First-principles data

| Compound | Space group | Case | Functional | Remark | Result | observed |
|---|---|---|---|---|---|---|
| CuAuZnSiSe4 | I-4 | - | DFT-PBEsol | - | frequency of the lowest Γ-point optical mode (negative values denote imaginary frequencies) 22.31 cm⁻¹ | - |
| Zn2SnS2Se | P3m1 | - | DFT-r2SCAN | - | directionally averaged hole effective mass (harmonic mean) 1.011 m_e | - |
| sodium indium tungstate (NaInW2O8) | P-3m1 | - | DFT-PBEsol | - | elastic stiffness coefficient c13 22.22 GPa; elastic stiffness coefficient c33 41.72 GPa; elastic stiffness coefficient c44 7.86 GPa; polycrystalline Poisson's ratio ν (Hill average) 0.350; polycrystalline longitudinal sound velocity 3.353 km s⁻¹; transverse sound velocity v_t of the polycrystalline aggregate 1.609 km s⁻¹ | - |
| KCoO2 | P4/nmm | - | r2SCAN+SOC | not the ground state | theoretical energy band gap 0.85 eV | - |
| AgAl7 | C2/m | cell parameters taken from CuAl7 | WC | - | N(E) within ~0.2 eV of E_F 0.362 states/eV per atom | - |
| WPt3In2 | P4/mmm | - | DFT-HSE06 | - | E_form -0.36 eV per atom | - |
| K3H2Br | P-3m1 | - | r2SCAN0 | - | theoretical energy band gap 5.69 eV | - |
| LaYO3 | P-3m1 | - | DFT-r2SCAN | - | lattice parameter a 3.798 angstrom; lattice constant c 11.98 angstrom; volumetric mass density 6.118 g cm⁻³; avg. NN distance r_NN 2.350 angstrom; smallest first-neighbour distance of oxygen 2.260 angstrom; longest O bond length in the first coordination shell 3.154 angstrom | - |
| CsK3H3Br | Pmmm | - | PET-MAD-S 1.6 (machine-learned potential) | - | arithmetic mean of the Voigt and Reuss shear moduli 6.84 GPa; E_Hill 17.46 GPa; highest Γ-point phonon frequency of the simulation cell 702.4 cm⁻¹; polycrystalline Poisson's ratio ν (Hill average) 0.277; polycrystalline longitudinal sound velocity 3.061 km s⁻¹; transverse sound velocity v_t of the polycrystalline aggregate 1.701 km s⁻¹ | - |
| Ba2TlSbO6 | I4/m | pressure: 12 GPa | DFT-HSE06 | - | ΔV/V_0 -7.123 % | - |
| PbLaAgSeTe2 | Cmcm | - | DFT-PBEsol | - | frequency of the lowest Γ-point optical mode (negative values denote imaginary frequencies) 11.44 cm⁻¹ | - |
| SrBa3S4 | R-3m | - | DFT-r2SCAN | - | directionally averaged hole effective mass (harmonic mean) 0.617 m_e | - |
| Mg2HgZnTe4 | P3m1 | - | rev-vdW-DF2 | - | theoretical min. direct gap 0.685 eV | - |
| AgBiOTe | Cmme | pressure: 1.5 GPa | DFT-HSE06 | - | frequency of the lowest Γ-point optical mode (negative values denote imaginary frequencies) -33.88 cm⁻¹ | - |
| CGe2Si5 | I-42m | strained +2.25% in shear between [110] and [001] | PBEsol+D3(BJ) | doubtful: the gap is so narrow that the bands may be crossed or inverted | theoretical min. direct gap 0.170 eV | - |
| HfScZn2 | Fm-3m | - | vdW-DF3-opt1 | - | frequency of the lowest Γ-point optical mode (negative values denote imaginary frequencies) 144.6 cm⁻¹ | - |
| Rb3LaCl6 | R-3 | - | DFT-r2SCAN | - | frequency of the lowest Γ-point optical mode (negative values denote imaginary frequencies) 51.75 cm⁻¹ | - |
| Ti2Ni2GeSi | R3m | cell parameters taken from Ti2Pt2GeSi | HSE12s | - | theoretical min. direct gap 1.167 eV | - |
| Ga5AlP6 | P3m1 | - | DFT-HSE06 | - | theoretical min. direct gap 2.266 eV | - |
| Cu4SnAs10 | R3m | - | DFT-PBEsol | - | E_form 0.08 eV per atom | - |
| Mg2AlBiO6 | R3 | - | DFT (LDA) | doubtful | directionally averaged hole effective mass (harmonic mean) 1.919 m_e | - |
| Sr3SeTe2 | P-3m1 | - | DFT-r2SCAN | - | K_0 38 GPa | - |
| InGa2AlN2Sb2 | Pm | - | PET-MAD-S 1.6 (machine-learned potential) | - | K_0 68 GPa | - |
| MgNiO2 | Pmmm | - | DFT-HSE06 | - | largest on-site spin moment 1.689 Bohr magnetons | - |
| GaAl4N5 | I4/m | pressure: 8 GPa | PET-OMat-S+D3(BJ) (machine-learned potential) | - | cell volume per atom 8.2 Å³/atom | - |
| MgAgZn | I4mm | cell parameters taken from MgRhZn | DFT (LDA) | - | theoretical energy band gap 0.00 eV | - |
| Cs2FeGeTe4 | I-42m | - | r2SCAN+rVV10 | - | theoretical energy band gap 0.48 eV | - |
| Sr2Ni3AuZn4 | Amm2 | - | DFT-PBEsol | - | E_form -0.22 eV per atom | - |
| zinc germanate (Zn2GeO4) | I-42m | - | OFR2 | - | cell volume per atom 13.0 Å³/atom | Zn2GeO4 (R-3): volume 13.41 Å³/atom (diffraction) |
| InRh2Si | P4/mmm | on the lattice of MgRh2Si | DFT-PBEsol | - | ab-plane electron-phonon resistivity at room temperature 15.54 μΩ·cm; c-axis electron-phonon resistivity at room temperature 14.52 μΩ·cm; electron-phonon coupling constant λ 0.375; conduction-electron mean free path at room temperature 9.658 nm | - |
| zinc tantalate (ZnTa2O6) | C2 | - | DFT-PBEsol | - | theoretical energy band gap 3.90 eV | ZnTa2O6 (Pbcn): band gap 4.36 eV |
| Cu3Sn | Pm-3m | - | PET-OMAD-S (machine-learned potential) | - | K_0 113 GPa | Cu3Sn (Pmmn): bulk modulus 113.8 GPa (ultrasonic pulse-echo) |